Simulation summary

BLYP run on CoVSe4 (Cmmm), at 7.5 GPa finished: density of states N(E) averaged over approximately E_F ± 0.2 eV = 0.937 states/eV per atom
PBE+D3(BJ) run on zinc tin trioxide (R32) finished: formation energy from the elements = -1.47 eV per atom
DFT (PBE) run on TiCoIrAl (Pmmm), -2% biaxial strain in the (010) plane (remark: doubtful) finished: E_strained − E_unstrained = 12.83 meV/atom
DFT (PBEsol) run on In3Ga2P5 (R3m) finished: a = 4.030 Å, lattice parameter c = 49.59 Å, calculated density = 4.563 g/cm3, average nearest-neighbor distance ⟨d_NN⟩ = 2.438 Å
DFT (PBEsol) run on Mg4Ag3Au (Im-3m), -2.25% biaxial strain in the (001) plane finished: mean atomic volume = 17.4 A^3/atom
DFT-LDA run on Hf6C5 (C2/m) finished: density of states N(E) averaged over approximately E_F ± 0.4 eV = 0.237 states/eV per atom
DFT (PBE) run on LaPd5 (P6/mmm) finished: density of states N(E) averaged over approximately E_F ± 0.2 eV = 0.850 states/eV per atom
DFT (r2SCAN) run on Pt2FeVO6 (C2/c) finished: maximum site-projected spin moment = 3.950 Bohr magnetons
MACE-MPA-0+D3(BJ) (machine-learned potential) run on Y2InAl2N5 (R3m) (remark: without LO-TO splitting) finished: highest phonon wavenumber at q = 0 (without LO–TO splitting) = 646 cm-1
hybrid DFT (HSE06) run on gamma-HMnO2 (P21/c), at 8 GPa finished: theoretical E_gap = 2.94 eV
HSE06@PBE run on MgHg2BeS4 (P3m1) finished: theoretical E_gap = 1.19 eV
DFT (PBE) run on vanadium(IV) oxide(B) (C2/m), +2% biaxial strain in the (100) plane, other dimensions held finished: average nearest-neighbor distance ⟨d_NN⟩ = 1.830 Å, minimum first-shell distance around O = 1.692 Å, longest center-to-vertex distance in the O coordination polyhedron = 2.087 Å
DFT (PBE) run on Ba2BiNbO6 (Pmm2) (remark: doubtful) finished: directional harmonic mean hole mass ⟨1/m_h*⟩⁻¹ = 0.927 m_0
DFT (PBE) run on SrLaCoO4 (Cmcm) finished: density of states N(E) averaged over approximately E_F ± 0.4 eV = 0.404 states/eV per atom, spin polarization ratio near the Fermi energy = -56.03 %
DFT-LDA run on ordered Zr0.25Hf0.75Si (Pm) (remark: doubtful: it includes the strain energy of another functional's geometry) finished: formation energy from the elements = -0.92 eV per atom
PBE+D3(BJ) run on Sn3SiTe8 (P-3m1) finished: calculated density = 6.716 g/cm3, average nearest-neighbor distance ⟨d_NN⟩ = 2.965 Å, a = 4.191 Å, lattice parameter c = 22.84 Å, avg. NN distance at the Te site (3 neighbors) = 2.969 Å
Tersoff (force field) run on ordered Si0.5Ge0.5 (P3m1), -0.75% biaxial strain in the (0001) plane finished: mean atomic volume = 21.0 A^3/atom
optB88-vdW run on ordered Ge0.875Si0.125C (P3m1) finished: mean atomic volume = 13.3 A^3/atom
DFT-LDA run on Hg11Ga4P4Cl16 (C2/m), +2% uniaxial strain along [001] finished: longest center-to-vertex distance in the Ga coordination polyhedron = 2.188 Å, average strain perpendicular to the loading direction = -0.904 %
DFT (r2SCAN) run on glaserite-type K3NaCr2O8, at 1.5 GPa finished: a = 5.739 Å, lattice parameter c = 7.410 Å, calculated density = 2.925 g/cm3, average nearest-neighbor distance ⟨d_NN⟩ = 1.911 Å, minimum first-shell distance around Na = 2.300 Å, longest center-to-vertex distance in the Na coordination polyhedron = 2.300 Å; vs experiment: K3NaCr2O8 (hexagonal, P-3m1) at ambient pressure: density 2.767 g/cm³; K3NaCr2O8 (P-3m1) at ambient pressure: a = 5.857, c = 7.521 Å (X-ray diffraction)
DFT-LDA run on L10 manganese aluminum finished: mean atomic volume = 12.3 A^3/atom
DFT (PBE) run on fcc metallic silver finished: density of states N(E) averaged over approximately E_F ± 0.2 eV = 0.262 states/eV per atom, average Fermi velocity = 14.26 10⁵ m/s
DFT (r2SCAN) run on WRuCuAl (Pmmm), at 2.5 GPa finished: longest center-to-vertex distance in the Al coordination polyhedron = 3.054 Å, volumetric strain = -1.055 %
PET-OMat-S (machine-learned potential) run on Ta3VO10 (Pmm2) finished: mean atomic volume = 12.5 A^3/atom
SCAN run on Sc2GaAlO6 (Cm), +1.5% uniaxial strain along [100] finished: electron band mass = 0.62 m_0
DFT (PBEsol) run on YHf2Zr (Pmm2), +1.2% uniaxial strain along [001] finished: density of states N(E) averaged over approximately E_F ± 0.2 eV = 0.837 states/eV per atom, average Fermi velocity = 2.799 10⁵ m/s, E_strained − E_unstrained = 1.365 meV/atom, uniaxial stress σ (positive in tension) = 1.415 GPa
DFT (r2SCAN) run on HfWN (Cm), on the lattice of TiWN finished: density of states N(E) averaged over approximately E_F ± 0.2 eV = 0.256 states/eV per atom
DFT (PBE) run on LaAgCu (P-6m2), +2.25% shear strain between [1-100] and [11-20] finished: theoretical E_gap = 0.00 eV
PET-OMat-S (machine-learned potential) run on BaSr2Ti3O9 (P4/mmm), -1.6% biaxial strain in the (001) plane finished: E_strained − E_unstrained = 7.051 meV/atom, half-trace of the in-plane stress tensor (compression negative) = -5.806 GPa
r2SCAN+D3(BJ) run on ordered In1.5Ga0.5O3 (R3), +1.2% biaxial strain in the (0001) plane finished: mean atomic volume = 11.9 A^3/atom
DFT (PBEsol) run on ZrGe3O8 (Pmmm) finished: mean atomic volume = 10.4 A^3/atom
RPBE run on Li2TaNbO6 (R3) finished: directional harmonic mean hole mass ⟨1/m_h*⟩⁻¹ = 1.978 m_0